{"formula": "Ti3TaCo12", "sg": "R-3m", "case": "-1.2% biaxial strain in the (0001) plane", "xc": "LDA", "a-axis lattice constant [Å]": 4.898, "cell parameter along the c axis [Å]": 24.42, "ρ [g/cm3]": 10.13, "average nearest-neighbor distance [Å]": 2.443, "shortest Ti nearest-neighbour distance [Å]": 2.449, "maximum first-shell Ti–neighbour separation r_max [Å]": 2.481}
{"formula": "SnGeSi2O8", "sg": "Cmmm", "xc": "PBE", "a-axis lattice constant [Å]": 6.207, "b lattice parameter [Å]": 6.371, "cell parameter along the c axis [Å]": 5.785, "ρ [g/cm3]": 5.452, "average nearest-neighbor distance [Å]": 1.840}
{"formula": "NiZnTi2O6", "sg": "R3", "xc": "PBEsol", "a-axis lattice constant [Å]": 5.036, "cell parameter along the c axis [Å]": 13.69, "ρ [g/cm3]": 5.231, "average nearest-neighbor distance [Å]": 1.903}
{"formula": "delta3-MoN", "case": "-3.6% biaxial strain in the (0001) plane", "xc": "PBE", "a-axis lattice constant [Å]": 5.543, "cell parameter along the c axis [Å]": 5.795, "ρ [g/cm3]": 9.473, "average nearest-neighbor distance [Å]": 2.134, "shortest N nearest-neighbour distance [Å]": 2.121, "maximum first-shell N–neighbour separation r_max [Å]": 2.199, "measured": "unstrained MoN (hexagonal): density = 9.2 g/cm³ (298 K); unstrained MoN (hexagonal, P63mc): a = 5.725, c = 5.608 Å (superstructure cell with doubled axes)"}
{"formula": "InSbSe3", "sg": "R3m", "case": "+0.75% biaxial strain in the (0001) plane", "xc": "r²SCAN+D3(BJ)", "a-axis lattice constant [Å]": 4.031, "cell parameter along the c axis [Å]": 28.19, "ρ [g/cm3]": 5.946, "average nearest-neighbor distance [Å]": 2.763, "shortest In nearest-neighbour distance [Å]": 2.672, "maximum first-shell In–neighbour separation r_max [Å]": 2.920, "measured": "unstrained InSbSe3 (α, orthorhombic): density = 6.07 g/cm³"}
{"formula": "Ag3Cu3Sn2", "sg": "Pm", "case": "+0.8% uniaxial strain along [001]", "xc": "PBEsol", "a-axis lattice constant [Å]": 7.534, "b lattice parameter [Å]": 4.475, "cell parameter along the c axis [Å]": 7.717, "ρ [g/cm3]": 9.650, "average nearest-neighbor distance [Å]": 2.740, "shortest Sn nearest-neighbour distance [Å]": 2.754}
{"formula": "ordered AlP0.375As0.625", "sg": "R3m", "case": "-1% biaxial strain in the (0001) plane", "xc": "PBEsol", "a-axis lattice constant [Å]": 3.921, "cell parameter along the c axis [Å]": 78.05, "ρ [g/cm3]": 3.276, "average nearest-neighbor distance [Å]": 2.400, "shortest As nearest-neighbour distance [Å]": 2.425, "maximum first-shell As–neighbour separation r_max [Å]": 2.456}
{"formula": "Ru2IrNi", "sg": "Pmm2", "xc": "PBEsol", "a-axis lattice constant [Å]": 2.684, "b lattice parameter [Å]": 4.195, "cell parameter along the c axis [Å]": 4.580, "ρ [g/cm3]": 14.59, "average nearest-neighbor distance [Å]": 2.576, "shortest Ir nearest-neighbour distance [Å]": 2.563}
{"formula": "CsO", "sg": "Immm", "case": "+2% uniaxial strain along [001]", "xc": "PBEsol", "a-axis lattice constant [Å]": 4.263, "b lattice parameter [Å]": 6.338, "cell parameter along the c axis [Å]": 7.597, "ρ [g/cm3]": 4.818, "average nearest-neighbor distance [Å]": 2.208, "shortest Cs nearest-neighbour distance [Å]": 2.921, "measured": "CsO (Immm): a = 4.322, b = 6.43, c = 7.517 Å (diffraction, on the paper's own axes); unstrained CsO (Immm): density = 4.74 g/cm³ (powder, X-ray density)"}
{"formula": "hexagonal Y2O3", "sg": "P-3m1", "case": "at 10 GPa", "xc": "PBE", "a-axis lattice constant [Å]": 3.618, "cell parameter along the c axis [Å]": 5.685, "ρ [g/cm3]": 5.817, "average nearest-neighbor distance [Å]": 2.242, "shortest Y nearest-neighbour distance [Å]": 2.174, "maximum first-shell Y–neighbour separation r_max [Å]": 2.515, "measured": "Y2O3 (cubic, Ia-3) at ambient pressure: density = 5.03 g/cm³ (theoretical density)"}
{"formula": "TiSiO4", "sg": "Cmmm", "case": "-2% biaxial strain in the (001) plane", "xc": "PBE", "a-axis lattice constant [Å]": 6.170, "b lattice parameter [Å]": 6.233, "cell parameter along the c axis [Å]": 2.840, "ρ [g/cm3]": 4.255, "average nearest-neighbor distance [Å]": 1.821, "shortest O nearest-neighbour distance [Å]": 1.783}
{"formula": "CrB2C2", "sg": "Pnnm", "xc": "PBE", "a-axis lattice constant [Å]": 4.731, "b lattice parameter [Å]": 6.179, "cell parameter along the c axis [Å]": 2.738}
{"formula": "GaAlNP", "sg": "Pmm2", "case": "-0.5% biaxial strain in the (010) plane", "xc": "PBE", "a-axis lattice constant [Å]": 3.494, "b lattice parameter [Å]": 3.581, "cell parameter along the c axis [Å]": 4.925, "ρ [g/cm3]": 3.817, "average nearest-neighbor distance [Å]": 2.078, "shortest N nearest-neighbour distance [Å]": 1.969}
{"formula": "SnGe", "sg": "P63/mmc", "case": "at 4.5 GPa", "xc": "PBE", "a-axis lattice constant [Å]": 3.845, "cell parameter along the c axis [Å]": 7.191, "ρ [g/cm3]": 6.901, "average nearest-neighbor distance [Å]": 2.857}
{"formula": "WMoC", "sg": "P3m1", "xc": "PBEsol", "a-axis lattice constant [Å]": 3.031, "cell parameter along the c axis [Å]": 4.634, "ρ [g/cm3]": 13.15, "average nearest-neighbor distance [Å]": 2.104, "shortest Mo nearest-neighbour distance [Å]": 2.102, "maximum first-shell Mo–neighbour separation r_max [Å]": 2.102}
{"formula": "ordered Sn0.25Si0.25Ge0.5", "sg": "P-4m2", "xc": "PBE", "a-axis lattice constant [Å]": 4.160, "cell parameter along the c axis [Å]": 5.931, "ρ [g/cm3]": 4.726, "average nearest-neighbor distance [Å]": 2.515}